Computed values

| compound | symmetry | case | method | remark | result | experimental value |
|---|---|---|---|---|---|---|
| YAuIn5 | P4/mmm | - | GGA-PBEsol | - | mean density of states in a window of roughly ±0.2 eV centred on EF 0.420 states/eV per atom; Voigt–Reuss–Hill shear modulus 16.51 GPa; Hill Young's modulus EH 45.76 GPa; elastic constant C11 99.54 GPa; elastic constant C12 37.64 GPa; elastic constant C13 61.02 GPa | - |
| ordered Hf0.75Zr0.25S2 | P2/m | - | r²SCAN | - | theoretical Eg 0.9 eV | - |
| CuSb3Ta2 | P-4m2 | - | GGA-PBEsol | - | lowest Γ-point phonon frequency excluding acoustic modes (imaginary reported as negative) 85.12 cm^-1 | - |
| Ba2MgB2S6 | C2/m | - | r²SCAN+D3(BJ) | doubtful: it includes the strain energy of another functional's geometry | ΔEf -1.5 eV atom⁻¹ | - |
| BeZn3Se2Te2 | Pmm2 | at 4.5 GPa | HSE | - | theoretical smallest direct gap 2.557 eV | - |
| ordered YHf0.75Zr0.25Sb | C2/m | - | HSE | - | theoretical Eg 0.0 eV | - |
| high-temperature Ge3Ru2 | - | +3% (001) biaxial strain, out-of-plane dimension fixed | r²SCAN | - | strain-induced change in total energy 34.86 meV atom⁻¹; average in-plane stress (tensile positive) 11.36 GPa | - |
| FeAuF6 | R-3 | - | r²SCAN | without LO-TO splitting | highest phonon wavenumber at q = 0 (without LO–TO splitting) 512 cm^-1 | - |
| Sr2Se3 | I41md | at 3 GPa | r²SCAN | without LO-TO splitting | highest phonon wavenumber at q = 0 (without LO–TO splitting) 259 cm^-1 | - |
| Zn3Ga5 | R-3m | - | MACE-MPA-0 (machine-learned potential) | - | bulk elastic modulus 51 GPa | - |
| Mo3Ta | Immm | under +4.5% shear between [010] and [001] | HSE | - | lowest Γ-point phonon frequency excluding acoustic modes (imaginary reported as negative) 168.1 cm^-1 | - |
| In2RhZn | P4/mmm | - | PBEsol+DMFT | - | long-time d-shell moment in the paramagnet (maximum over sites) 0.049 Bohr magnetons; largest equal-time local magnetic moment of any d shell 1.115 Bohr magnetons; quasiparticle mass renormalization 1.055 | - |
| Ca2LaLu | P4mm | - | PET-OMat-S (machine-learned potential) | - | volume 37 Å³ per atom | - |
| ordered AlP0.2As0.8 | I-4 | - | r²SCAN | - | crystallographic density Dx 3.453 g cm⁻³; mean distance to the closest neighbouring atom 2.419 angstrom; cell length a 8.912 angstrom; c-axis lattice parameter 5.637 angstrom; average nearest-neighbor distance at the 4-coordinate Al site 2.441 angstrom | - |
| Ag2SeTe2Ti | Cmc2_1 | cell parameters taken from Ag2SnSeTe2 | GGA-PBEsol | - | lowest Γ-point phonon frequency excluding acoustic modes (imaginary reported as negative) 26.27 cm^-1 | - |
| Be2Bi3SbSi2 | C2 | - | r²SCAN50+SOC | - | theoretical smallest direct gap 2.360 eV | - |
| CMoN2Ta2 | Ama2 | - | GGA-PBEsol | - | ΔEf -0.8 eV atom⁻¹ | - |
| ErPtBi | F-43m | on the lattice of ErPtSb | SOGGA11 | - | magnetic moment per atom 0.9 μB/atom | - |
| Al2As5B2Ga | Imm2 | - | GGA-PBEsol | - | Voigt–Reuss–Hill shear modulus 55.44 GPa; Hill Young's modulus EH 138.1 GPa; Hill-averaged Poisson ratio 0.245; HV (empirical estimate) 8.372 GPa; polycrystalline longitudinal sound velocity 5.978 km/s | - |
| Fe2CoGe | P4/mmm | +0.5% biaxial strain in the (100) plane | GGA-PBEsol | - | lowest Γ-point phonon frequency excluding acoustic modes (imaginary reported as negative) 152.9 cm^-1 | - |
| Bi2O2Se | I4/mmm | +3.6% shear strain between [100] and [001] | r²SCAN | - | lowest Γ-point phonon frequency excluding acoustic modes (imaginary reported as negative) 28.61 cm^-1; lattice thermal conductivity (κxx + κyy + κzz)/3 at 300 K 1.821 W/(m·K); phonon thermal conductivity κph in the plane normal to c at 300 K 2.207 W/(m·K); lattice thermal conductivity κL along c at 300 K 1.049 W/(m·K); average lattice thermal conductivity of the isotopically pure crystal at 300 K 1.827 W/(m·K) | unstrained Bi2O2Se (I4/mmm): thermal conductivity 1 W/(m K) (polycrystal, 295 K, measured total); unstrained Bi2O2Se (I4/mmm): thermal conductivity 1.74 W/(m K) (single crystal, in the basal plane, 300 K, frequency-domain thermoreflectance), thermal conductivity 0.92 W/(m K) (single crystal, along c, 300 K, frequency-domain thermoreflectance) |
| ordered AuCd0.5Zn0.5 | P4/mmm | - | SOGGA | doubtful | average electron speed at the Fermi level 12.37 10⁵ m/s | - |
| Cu2MgSnTe4 | I-4 | - | GGA-PBEsol | - | elastic constant C44 24.59 GPa; Hill-averaged Poisson ratio 0.337; polycrystalline longitudinal sound velocity 3.617 km/s; transverse sound velocity vt of the polycrystalline aggregate 1.794 km/s; elastic Debye temperature θD 194.5 K | - |
| S2Se2Sn7Te3 | R-3m | - | PET-OMat-S (machine-learned potential) | - | ΔEf -0.4 eV atom⁻¹ | - |